DFT results

Task: estimate the PBE0 result for BaSb2O6 (P-31m).
Answer: calculated band gap 5.68 eV

Q: What does DFT (r2SCAN) give for the (231) surface of FePd4 (I4/m)?
A: The surface energy is 1.71 J/m².

Q: What does Meep, on r2SCAN give for TiVN$_{2}$ (R-3m)?
A: The contrast of the mask's dense lines is 97.7 % and the mask's difference in best focus between two pitches is 5.4 nm.

Q: What does DFT (r2SCAN) give for ScInTe$_{3}$ (Cmc2$_{1}$)?
A: The density is 5.24 g/cm³, the energy above competing phases is 16 meV/atom and the cohesive energy is 3.58 eV/atom.

Task: estimate the DFT (r2SCAN) result for Ti2TaSn (Cmcm).
Answer: mean ε2 of the transitions between bands from 800 to 2500 nm 38.3, mean absorption of a small sphere in water from 700 to 1350 nm 5.0 μm² per μm³ and mean absorption of a small sphere in water from 400 to 700 nm 13.5 μm² per μm³

Task: estimate the DFT (r2SCAN) result for MgNiGe (Pnma).
Answer: bulk modulus 107 GPa

Q: What does DFT (r2SCAN) give for ScAlO3 (P63cm)?
A: The density is 3.89 g/cm³, the energy above competing phases is 12 meV/atom and the cohesive energy is 6.80 eV/atom.
In experiments on ScAlO3 (perovskite, Pnma), the density is 4.28 g/cm³.

Q: What does r2SCAN+U give for BiCoO(AsO$_{4}$) (P-1) (remark: without LO-TO splitting)?
A: The top optical phonon is 832 cm⁻¹.

Q: What does DFT (r2SCAN) give for ZrTa$_{2}$C$_{3}$ (Immm)?
A: The phonon-limited resistivity at 300 K along the best direction in r2SCAN is 18.29 μΩ cm.

Q: What does r2SCAN+U give for brannerite-type magnesium metavanadate?
A: The calculated least direct gap is 3.04 eV.

Task: estimate the r2SCAN+rVV10 result for the (10-1) surface of AlV3O9 (C2/c).
Answer: surface energy 0.69 J/m²

Q: What does DFT (r2SCAN) give for TbWFe$_{11}$ (Imm2)?
A: The bulk modulus is 150 GPa.

Task: estimate the DFT (r2SCAN) result for LaIrO$_{4}$ (P2$_{1}$/c).
Answer: volume 13.3 Å³ per atom

Q: What does r2SCAN+rVV10 give for the (102) surface of chalcopyrite ZnSnAs2 (I-42d)?
A: The surface energy is 0.83 J/m².

Task: estimate the r2SCAN+rVV10 result for Hg3TeS2 (Cc).
Answer: energy of formation -0.17 eV per atom

Q: What does r2SCAN+rVV10 give for the (100) surface of CoPd3Bi8 (P2/m) (no spin)?
A: The surface energy is 0.88 J/m².

Task: estimate the DFT (r2SCAN) result for BaTiO3 (Amm2).
Answer: volume 13.0 Å³ per atom
In the lab, it shows a volume of 12.87 Å³/atom (diffraction).

Q: What does DFT (r2SCAN) give for In$_{4}$SnS$_{4}$ (Pa-3)?
A: The shear modulus is 18 GPa and the Young's modulus is 44 GPa.

Task: estimate the r2SCAN+rVV10 result for clinosafflorite (cobalt diarsenide).
Answer: energy of formation -0.31 eV per atom
When it is measured, the formation enthalpy is -92.1 kJ/mol.

Task: estimate the phonons alone in r2SCAN, at 300 K result for Nb2CAs MAX phase (P63/mmc).
Answer: mean free path of electrons at 300 K in r2SCAN, with any correction for spin-orbit coupling 7.3 nm and phonon-limited resistivity at 300 K in r2SCAN, with any correction for spin-orbit coupling 18.16 μΩ cm

Q: What does DFT (r2SCAN) give for 5H-CaAlSi (P-6m2)?
A: The density is 2.38 g/cm³, the energy above competing phases is -3 meV/atom, the cohesive energy is 3.90 eV/atom and the states at Fermi level is 0.37 per eV per atom.

Q: What does hybrid DFT (HSE06) give for Sr$_{2}$Zr$_{7}$O$_{16}$ (R-3)?
A: The net moment is 0.00 μB per atom.

Q: What does r2SCAN+rVV10 give for Nd$_{2}$Er$_{3}$Te$_{6}$ (C2/m)?
A: The energy of formation is -1.65 eV per atom.

Task: estimate the r2SCAN+rVV10 result for a (310)-oriented surface of Mg$_{2}$ZnTe$_{3}$ (Cmc2$_{1}$).
Answer: surface energy 0.41 J/m²

Q: What does DD-r2SCANH with spin-orbit coupling give for chalcopyrite BeSnAs2 (I-42d)?
A: The excess of the least direct gap over the band gap by DD-r2SCANH is 0.23 eV.

Task: estimate the hybrid DFT (HSE06) result for CuAlSeS (I2$_{1}$2$_{1}$2$_{1}$).
Answer: calculated least direct gap 2.66 eV

Q: What does DFT (r2SCAN) give for ScIr$_{3}$B$_{2}$ (P-62m)?
A: The volume is 12.8 Å³ per atom.

Task: estimate the r2SCAN+rVV10 result for Zr$_{2}$PdSb$_{3}$ (P-4m2).
Answer: density 8.13 g/cm³, energy above competing phases 77 meV/atom, cohesive energy 4.82 eV/atom and states at Fermi level 0.45 per eV per atom

Task: estimate the r2SCAN+rVV10 result for BaCdSbH (P4/nmm).
Answer: bulk modulus 37 GPa

Q: What does r2SCAN+rVV10, with independent particles give for Pb$_{3}$(BO$_{3}$)$_{2}$ (C2/m) (gap: own)?
A: The highest principal long-wave refractive index is 2.25 and the energy of the single oscillator that stands for its dispersion is 6.2 eV.

Task: estimate the r2SCAN+rVV10 result for CdIn2Se2S2 (F-43m).
Answer: bulk modulus 69 GPa

Task: estimate the DFT (r2SCAN) result for Gd2RhAl6Si4 (R-3m).
Answer: bulk modulus 90 GPa